DFT results

orthorhombic Ta<sub>2</sub>Nb<sub>2</sub>AsBi<sub>3</sub> (#25) / DFT-r2SCAN / mean atomic volume 21.6 Å3/atom
BeZn3Te4 (Pm) / DFT-PBEsol / mean atomic volume 26.4 Å3/atom
monoclinic WTa<sub>2</sub>S<sub>2</sub>Se<sub>4</sub> (#8) / MS0 (remark: doubtful: it includes the strain energy of another functional's geometry) / formation energy -0.78 eV atom⁻¹
BaZnSi3 (I4mm) / MS-PBEl / formation energy -0.11 eV atom⁻¹
ordered MoS<sub>0.5</sub>Se<sub>0.5</sub>Te (R3m), +1.2% (0001) biaxial strain / revPBE0 / calculated direct gap E<sub>g</sub>,dir 1.993 eV
tetragonal RbCdAs (#129) / DFT-PBEsol / bulk modulus K 25 GPa
orthorhombic TiRu<sub>2</sub>RhAl<sub>2</sub> (#65) / WC / electronic density of states near the Fermi level (within about 0.2 eV) 0.412 states/eV per atom
rhombohedral Sn<sub>2</sub>GeSi<sub>2</sub> (#166), +0.8% biaxial strain in the (0001) plane / DFT-HSE06 (remark: doubtful) / calculated direct gap E<sub>g</sub>,dir 0.407 eV
rhombohedral CdInPSe (#160) / DFT (LDA) / Θ<sub>D</sub> (elastic) 240.0 K
BaScCu2Ge2 (P-3m1), on the lattice of BaYCu2Ge2 / DFT-r2SCAN / calculated E<sub>g</sub> 0.00 eV
tetragonal MgScSe<sub>2</sub> (#123) / PET-OMat-S (machine-learned potential) / bulk modulus K 70 GPa
Ti4N3O (Cmmm) / DFT-PBEsol / ρ(300 K) 19.6 uOhm cm
monoclinic MgPb<sub>2</sub>SnTe<sub>3</sub>S (#6) / PET-OMat-S (machine-learned potential) / mean atomic volume 31.7 Å3/atom
ZnV2N4 (Fd-3m), on the lattice of ZnTa2N4 / DFT-r2SCAN / minimum optical phonon frequency ω<sub>min</sub> at the Γ point (imaginary modes negative) -481.9 cm^-1
tetragonal Ag<sub>5</sub>Y (#123), on the lattice of Mg5Y / DFT-r2SCAN / ⟨d<sub>NN</sub>⟩ 3.112 angstrom / average distance from the Ag site to the atoms in its nearest-neighbour shell 3.213 angstrom
rhombohedral VRuCoSi<sub>3</sub> (#160) / rev-vdW-DF2 / electronic density of states near the Fermi level (within about 0.2 eV) 0.715 states/eV per atom
2H-WSe2 (P63/mmc), +5.4% shear strain between [11-20] and [0001] / HSE06+D3(BJ) / calculated direct gap E<sub>g</sub>,dir 1.938 eV [measured: unstrained WSe2 (P63/mmc): smallest direct gap 1.62 eV (spectroscopic ellipsometry)]
nickel orthosilicate spinel, +1.6% biaxial strain in the (110) plane, other dimensions held / DFT-HSE06 / magnetization M 0.57 μB per atom
BeZn4Se3Te2 (Imm2), -1% uniaxial strain along [010] / optB88-vdW+U / calculated E<sub>g</sub> 1.46 eV
monoclinic Zn<sub>3</sub>Cd<sub>2</sub>S<sub>2</sub>Te<sub>3</sub> (#8) / DFT-PBEsol / polycrystalline shear modulus in the Voigt-Reuss-Hill approximation 21.56 GPa / E<sub>VRH</sub> 57.03 GPa / highest zone-center phonon frequency of the computed cell 298.2 cm^-1 / energy relative to the composition-weighted average of Cd<sub>5</sub>S<sub>2</sub>Te<sub>3</sub> and Zn<sub>5</sub>S<sub>2</sub>Te<sub>3</sub> in their Imm2 forms 3.958 meV/atom / Poisson's ratio (Hill) 0.323 / v<sub>L</sub> (polycrystal) 3.882 km/s
monoclinic HgIn<sub>2</sub>Te<sub>2</sub>Se<sub>2</sub> (#3) / DFT-PBEsol / v<sub>L</sub> (polycrystal) 2.821 km/s / polycrystalline shear wave velocity 1.525 km/s / Θ<sub>D</sub> (elastic) 160.3 K
monoclinic magnesium metastannate (MgSnO<sub>3</sub>) (#11), -0.8% uniaxial strain along [010] / PET-OMat-S (machine-learned potential) (remark: without LO-TO splitting) / highest Γ-point phonon frequency 680 cm^-1
tetragonal Sc<sub>2</sub>PtAg (#123) / DFT-PBEsol / c-axis resistivity–mean free path product 8.696 10⁻¹⁶ Ω m²
Sc6Sb2PS3 (C2/m), on the lattice of Sc6As2PS3 / DFT-PBEsol / calculated E<sub>g</sub> 0.00 eV
orthorhombic Au<sub>2</sub>HgGeS<sub>2</sub>Te<sub>2</sub> (#42) / DFT-HSE06 / minimum optical phonon frequency ω<sub>min</sub> at the Γ point (imaginary modes negative) -26.33 cm^-1
tetragonal Ta<sub>3</sub>Nb<sub>5</sub> (#123) / DFT-HSE06 (remark: doubtful: the k-mesh, or the interpolation on it, may be too coarse) / electronic density of states near the Fermi level (within about 0.2 eV) 1.144 states/eV per atom
TiSn3Se8 (P2/m), +3.6% uniaxial strain along [100] / HSEsol / calculated E<sub>g</sub> 0.00 eV
orthorhombic Hg<sub>3</sub>SSe<sub>2</sub> (#44) / DFT-PBEsol / calculated E<sub>g</sub> 0.00 eV
tetragonal BeCu<sub>2</sub>SnTe<sub>4</sub> (#121) / DFT-r2SCAN / electronic density of states near the Fermi level (within about 0.4 eV) 0.155 states/eV per atom
orthorhombic W<sub>4</sub>Si<sub>3</sub>Ge<sub>5</sub> (#44), at 10 GPa / BEEF-vdW / electronic density of states near the Fermi level (within about 0.4 eV) 0.207 states/eV per atom
tetragonal MnCo<sub>3</sub>Ga<sub>4</sub> (#123), +3% uniaxial strain along [001], other dimensions held / DFT-r2SCAN / ⟨d<sub>NN</sub>⟩ 2.510 angstrom / distance from gallium to the closest atom in its first coordination shell 2.478 angstrom / longest Ga bond length in the first coordination shell 2.887 angstrom
rhombohedral BaCu<sub>4</sub>As<sub>2</sub> (#166) / OFR2 / calculated E<sub>g</sub> 0.00 eV